Simulation summary

Ca₂Ni₂Cu (Cmce); r²SCAN+rVV10; shear modulus μ 31 GPa; elastic modulus (E) 82 GPa
Li4CuNi3(PO4)4 (Pm); r²SCAN+U; shear modulus μ 60 GPa; elastic modulus (E) 152 GPa
rhombohedral C60 polymer (C) (R-3m); r²SCAN+rVV10; volume per atom 9.9 A^3/atom; vs experiment: volume 9.95 Å³/atom (diffraction)
Li₄Cr₅Ti₃O₁₆ (Cm); r²SCAN+U, quasi-harmonic to first order; α_V/3 (300 K, r2SCAN+U) 9.1 ppm/°C; mean linear thermal expansion coefficient from 300 to 1000 K calculated with r2SCAN+U 11.1 ppm/°C; average Grüneisen parameter at 300 K (r2SCAN+U) 1.403; r2SCAN+U thermal pressure coefficient at 300 K 4.26 MPa/K
Ca₂MnTiO₅ (Ima2); r²SCAN+U; total magnetic moment per atom 0.00 μ_B/atom
Sb₂Te₃ (C2/m); r²SCAN+D4; bulk modulus 19 GPa; vs experiment: Sb2Te3 (R-3m): bulk modulus 40 GPa (equation of state with B' = 4.0)
AgBTeS (Cc); DFT-HSE06; computed band-gap energy 1.80 eV
Sr₃Ge₄O₁₂ (Im3̄m); DFT-r2SCAN (remark: the magnetic order is undecided); maximum local magnetic moment 0.15 μ_B; net magnetization 0.10 T; magnitude of the spin polarization at the Fermi level 59 %; energy gain of the FM state over the most stable alternative spin configuration 1 meV per magnetic atom
Sc₂VRe₃ (R3̄m); DFT-r2SCAN; bulk modulus 209 GPa
pyrochlore In₂Ge₂O₇; r²SCANh, of the electrons alone, at long wavelengths; refractive index anisotropy (Δn) 0.000; index of refraction (n) 2.015
monoclinic CuMnO₂, gap: HSE06, wavelength: 589, thickness: 100; r²SCAN+U with independent particles and HSE06's gap, at long wavelengths; long-wavelength refractive index (IPA) 2.40; long-wavelength birefringence in the independent-particle approximation 0.419
MgZn₂Se₃ (Cc); an optimally tuned hybrid (PBE-based, with a spin-orbit correction); computed E_g^dir − E_g (optimally tuned hybrid) 0.00 eV
(101̄3)-oriented Lu₃Sb₂Se surface (P3̄m1); DFT-r2SCAN; surface formation energy 0.70 J/m2
Ca₂GaSn (Amm2); Ziman's formula (on r²SCAN's electron-phonon coupling, with PBEsol's spin-orbit correction); relative increase in electron-phonon resistivity with temperature at 300 K in r²SCAN (spin-orbit correction included, if any) 0.352 % per K
CrNi₉Ge₂ (P4/mmm); DFT-r2SCAN (remark: the magnetic order is undecided); total magnetic moment per atom 0.16 μ_B/atom
Mg₂Zn₃SeS₄ (I4̄m2); DFT-r2SCAN; largest eigenvalue of κ_lat (r2SCAN, phonon BTE, T = 300 K) 15.84 W m⁻¹ K⁻¹
Hg3SeF4 (Cc); strained cells' levels (r²SCAN, without spin-orbit coupling); electron DP constant 0.8 eV
Bi₃W₂AsO₁₂ (P1); DFT-r2SCAN; bulk modulus 55 GPa
Sc2MgIr3 (Cmmm); DFT-r2SCAN; total magnetic moment per atom 0.00 μ_B/atom
Mg₅In₂ (Ibam); DFT-r2SCAN; theoretical density 3.64 g/cm³; decomposition energy (negative if stable) -1 meV/atom; cohesive energy of the solid 2.03 eV atom⁻¹; electronic DOS g(E_F) 0.35 per eV per atom
ThMn₂Ge₂ (I4/mmm); DFT-r2SCAN; total magnetic moment per atom 0.00 μ_B/atom
Hf₂SnC MAX phase; Ziman's formula (on r²SCAN's electron-phonon coupling, with PBEsol's spin-orbit correction); relative increase in electron-phonon resistivity with temperature at 300 K in r²SCAN (spin-orbit correction included, if any) 0.379 % per K
Cd3BeSe4 (I-42m), (102) surface; DFT-r2SCAN; valence band maximum below the vacuum level 6.03 eV
CuGa₃As₂Se₂ (P4̄m2); DFT-r2SCAN; volume per atom 22.3 A^3/atom
HfZrSeS₅ (Pm); DFT-r2SCAN; volume per atom 22.1 A^3/atom
Sr2Rh2Zn (Immm); phonons alone in r²SCAN, at 300 K; r2SCAN electron mean free path at 300 K 11.3 nm
Cu₂ZnSnTeSe₃ (Cm); Boltzmann equation in r²SCAN; Wigner coherence term as a fraction of the total lattice thermal conductivity at 300 K (r2SCAN, Boltzmann transport) 1.88 %; mean fractional phonon linewidth ⟨Γ/ω⟩ at T = 300 K from r²SCAN 2.3 %
KSb (P21/c); DFT-r2SCAN; largest eigenvalue of κ_lat (r2SCAN, phonon BTE, T = 300 K) 0.85 W m⁻¹ K⁻¹
BaSe₂S (P2₁), temperature: 300; Boltzmann equation in r²SCAN; direction-averaged lattice contribution to the thermal conductivity at 300 K from Boltzmann transport theory at the r2SCAN level 1.28 W m⁻¹ K⁻¹; minimum principal component of κ_ph(300 K) from the BTE at the r²SCAN level 1.21 W m⁻¹ K⁻¹; highest-to-lowest directional ratio of lattice thermal conductivity κ_l at 300 K obtained by solving the BTE with r2SCAN force constants 1.09; ⟨Γ/ω⟩ (phonon BTE, r2SCAN, 300 K) 3.36 %; Wigner coherence term as a fraction of the total lattice thermal conductivity at 300 K (r2SCAN, Boltzmann transport) 7.18 %
TaNbC₂ (R3̄m), spin-orbit: if heavy; Ziman's formula (on r²SCAN's electron-phonon coupling, with PBEsol's spin-orbit correction); phonon-limited TCR at 300 K 0.398 % per K
In₄As₃Se (I4̄2m); DFT-r2SCAN; λ_ep⟨(ħω)²⟩ in r²SCAN, including any correction for spin–orbit coupling 64 meV²; ω_log (r2SCAN, with any SOC correction) 8.4 meV
Tm₃Ni₂Ga₉ (Immm); DFT-r2SCAN; formation energy from the elements -0.60 eV atom⁻¹